DFT results

PBEsol+DMFT at 600 K, paramagnetic predicts that Mn2ZnAs2 (space group P-3m1, #164) (geometry: r2SCAN) has a theoretical bandgap energy of 0.60 eV.

PBEsol gives karrooite (MgTi2O5) (space group Cmcm, #63) a lattice constant b of 9.710 angstrom and a unit-cell parameter c of 9.999 angstrom. Measurements on it find a = 3.739, b = 9.719, c = 10.016 Å (powder XRD, on the paper's own axes).